Simulation summary

[r²SCAN+D3(BJ)] LaRbO2 (No. 166): mean atomic volume = 19.5 Å^3/atom [measured: volume 19.82 Å³/atom (diffraction)]
[r²SCAN+D3(BJ)-ATM] SrO2 (Immm): average high-frequency dielectric constant = 2.975, mean long-wavelength refractive index = 1.725
[rVV10] CdSb2S4 (C2/m): bulk modulus K = 32 GPa
[HSE06] AuMgAs (No. 186) (remark: doubtful: it includes the strain energy of another functional's geometry): ΔEf = -0.39 eV atom⁻¹
[PET-OMat-S (machine-learned potential)] GaNiFe2 (No. 216): mean atomic volume = 11.9 Å^3/atom [measured: GaNiFe2 (Fm-3m): volume 12.07 Å³/atom (diffraction)]
[EAM (force field)] Au4Ag3 (I4/mmm): lowest q = 0 optical phonon frequency ν_opt (minus sign if imaginary) = 33.81 1/cm
[HSE06] ZnIrLa (No. 187), +2.4% uniaxial strain along [1-100]: lowest q = 0 optical phonon frequency ν_opt (minus sign if imaginary) = 62.52 1/cm
[PBEsol] ZrSi2-type HfSi2, at 16 GPa: mean density of states in a window of roughly ±0.2 eV centred on EF = 0.184 states/eV per atom
[PBE0] HgGeF6 (No. 148): lowest q = 0 optical phonon frequency ν_opt (minus sign if imaginary) = 86.88 1/cm
[PBEsol] AlGaInP3 (No. 156): calculated smallest direct gap = 1.077 eV
[SevenNet-l3i5 (machine-learned potential)] Hg4AuZr (No. 191): mean atomic volume = 21.6 Å^3/atom
[r2SCAN] PdBaF6 (No. 225): ΔEf = -2.52 eV atom⁻¹
[WC] Mg2SSe (No. 122) (remark: doubtful: it includes the strain energy of another functional's geometry): relative total energy (R-3m phase taken as zero) = 56.81 meV/atom
[LDA] Cu4Mg3S5Se2 (No. 160) (remark: doubtful: it includes the strain energy of another functional's geometry): ΔEf = -0.63 eV atom⁻¹
[SCAN+rVV10] YFBr2 (No. 71): mean atomic volume = 28.1 Å^3/atom
[PBEsol+D3] Li2HgSiS3Se (Cm): mean atomic volume = 20.4 Å^3/atom
[r2SCAN] PtKO6I (No. 149), +1.5% biaxial strain in the (11-20) plane, other dimensions held: lowest q = 0 optical phonon frequency ν_opt (minus sign if imaginary) = 96.26 1/cm, average high-frequency dielectric constant = 3.785, mean long-wavelength refractive index = 1.945
[r2SCAN] Pd (No. 166): density ρ = 11.81 g/cm^3, avg. NN distance rNN = 2.749 Å, unit cell dimension a = 2.749 Å, c-axis length = 20.56 Å, minimum nearest-neighbour distance for Pd = 2.749 Å [measured: Pd (fcc, Fm-3m): density 11.97 g/cm³ (293 K)]
[r²SCAN+rVV10] PtSe6Br2 (No. 2): electron effective mass = 0.92 m_0
[Stillinger-Weber (force field)] Zn2Hg3Se5 (No. 160): bulk modulus K = 58 GPa
[LMBJ] ScYO2S (No. 99) (remark: doubtful): hole eff. mass (directional harmonic avg.) = 1.159 m_0
[HSE06] Ti4CSb2N (No. 164): mean density of states in a window of roughly ±0.2 eV centred on EF = 0.433 states/eV per atom
[PBEsol] Ga2CuAsSe2 (No. 119): ΔEf = -0.40 eV atom⁻¹
[HSEsol] YGeBi (Cmcm): mean density of states in a window of roughly ±0.2 eV centred on EF = 0.318 states/eV per atom